According to DFT-PBEsol, the (100) surface of baddeleyite-type TiO2 (P21/c) (4.7 Å film) has a mean distance to the nearest neighbour of 1.835 Å, a distance between the film's outermost nuclei of 3.920 Å and a shortest distance between two atoms of 1.762 Å.

At the optB86b-vdW level, Zn_{Sb} (site 5 of 5) in BiSb5Se3Te6 (P1) (1 out of 10) (remark: doubtful: it includes the strain energy of another functional's geometry) shows a substitution energy of 0.3 eV.

At the DFT-PBE level, the Cs2SnI6 double perovskite(111) surface (film thickness 13.9 Å) shows a calculated band gap of 0.5 eV.

According to WC, the PdNiGe(001) surface (P4/nmm) (film thickness 18.9 Å) (remark: doubtful: it includes the strain energy of another functional's geometry) has a surface energy of 1.3 J/m².

At the DFT-PBEsol level, a neutral Ti vacancy (site 2 of 2) in BaSrTi2O6 (Cm) (30-atom cell) shows a mean outward shift of the defect site's first shell of neighbours of 0.120 Å and a largest shift of a host atom of 0.191 Å.

According to DFT (r2SCAN), the Y2C electride(11-20) surface (film thickness 7.1 Å) has a density of states within about 0.2 eV of the Fermi level of 0.710 states/eV per atom.

According to DFT (r2SCAN), the CaGe(001) surface (Cmcm) (film thickness 7.9 Å) has a density of states within about 0.2 eV of the Fermi level of 0.445 states/eV per atom.

At the DFT-PBE level, Cl_{Te} in a sheet of CuTe (6.25% Cl-doped) (remark: doubtful) shows a work function of 4.5 eV.

At the r2SCAN+D3(BJ) level, a sheet of ordered InSe0.5S0.5 (R3m) (thickness of 2 layers) shows an electron affinity of 4.4 eV.

At the BLYP level, a neutral Ba vacancy (site 1 of 2) in 4H-BaMnO3 (P63/mmc) (40-atom cell) (remark: not the ground state) shows a net spin moment of the cell of 22 μB and a largest spin moment on one atom of 2.582 μB.

As measured, Mg0.5Zn0.5O (alloy) has a band gap of 4.5 eV (film, metastable solid solution). According to HSE06@PBE, the (11-20) surface of MgZnO2 (P3m1) (4.9 Å film) has a calculated band gap of 3.9 eV.

According to vdW-DF, Zr2Pt3S2Se8 (P-3m1) has a density of states within about 0.4 eV of the Fermi level of 0.166 states/eV per atom.

At the DFT-PBE level, ullmannite-type NiSbSe shows a calculated band gap of 0.0 eV.

At the DFT-PBE level, neutral V_{W} (site 2 of 2) in Ta3W4 (R3) (W-rich case, periodic cell with 35 atoms) shows a formation energy of 3.9 eV.

Experiment gives AgCuS (room-temperature orthorhombic (beta), Cmc21) a band gap of 1.25 eV (powder, 300 K, diffuse reflectance). According to DFT (r2SCAN), AgCuS (Cmcm) has a calculated band gap of 0.4 eV.

As measured, LaOCl (P4/nmm) has a volume of 19.47 Å³/atom (293 K, diffraction). At the RPBE level, PbFCl-type LaOCl shows a volume of 21 Å³ per atom.

At the DFT-PBEsol level, the TiW(100) surface (Cmmm) (film thickness 9.4 Å) shows a surface energy of 2.9 J/m².

As measured, GeTe (R3m) has an optical gap of 0.5 eV. At the hybrid DFT (HSE06) level, alpha-GeTe (R3m) shows a calculated band gap of 0.6 eV.

According to HSEsol, the CaTlScN2(11-20) surface (R3m) (film thickness 6.8 Å) has an ionization potential of 4.2 eV.

According to PBE+D3(BJ), a neutral S vacancy (site 2 of 3) in W2S3Se (Pmn21) (24-atom cell) has a mean outward shift of the defect site's first shell of neighbours of -0.042 Å and a largest shift of a host atom of 0.064 Å.

According to PET-OMAD-S (machine-learned potential), the PtAuSn2(11-20) surface (P-3m1) (film thickness 4.3 Å) has a surface energy of 0.8 J/m².

According to DFT (LDA), Ta2NbC3 (Immm) (remark: doubtful: it includes the strain energy of another functional's geometry) has a formation energy of -0.7 eV per atom.

Experimentally, CuRhO2 (R-3m) has an optical gap of 1.9 eV (roughly, at an unstated temperature, by diffuse reflectance, on a powder). At the SCAN level, the delafossite CuRhO2(10-10) surface (R-3m) (film thickness 4.4 Å) shows a calculated band gap of 0.0 eV.

When bulk MgF2 (P42/mnm) is measured, the optical gap is 11.8 eV (single crystal, approximate one-photon absorption edge). According to HSE06@PBE, the rutile MgF2(101) surface (P4_2/mnm) (film thickness 5.2 Å) has a calculated smallest direct gap of 8.312 eV.

According to DFT (r2SCAN), NiAsP (Pca2_1) has a formation energy of -0.3 eV per atom.

According to DFT-PBEsol, the beta-PtI2(001) surface (film thickness 13.4 Å) has an electron affinity of 5.2 eV.

At the DFT-PBEsol level, TiNbC2 (P2/m) shows a volume of 10 Å³ per atom.

According to rev-vdW-DF2, a sheet of GeBi2Se4 (R3m) (1 layer) has a mean distance to the nearest neighbour of 2.834 Å, a height between the outermost atoms of 10.66 Å and a lattice constant a of 4.071 Å.

According to PBE+D3(BJ), HfZrSe2Te2 (Pm) has a volume of 26 Å³ per atom.

At the vdW-DF-cx level, the Ni3Al4(001) surface (C2/m) (film thickness 13.6 Å) (remark: doubtful) shows a density of states within about 0.2 eV of the Fermi level of 0.510 states/eV per atom.

According to DFT-PBE, As_{Ge} (next to 4 Si) in ordered Sn0.25Si0.25Ge0.5 (P3m1) (1 out of 16) (remark: doubtful: the moment doesn't fit the electron count, so bands are partly filled on this k-mesh) has a calculated gap between filled and empty levels of 0.000 eV.

At the PBE+D3(BJ) level, MoVSTe3 (P3m1) shows a density of states within about 0.4 eV of the Fermi level of 0.476 states/eV per atom, a spin polarisation near the Fermi level of -23.33 % and a largest spin moment on one atom of 0.673 μB.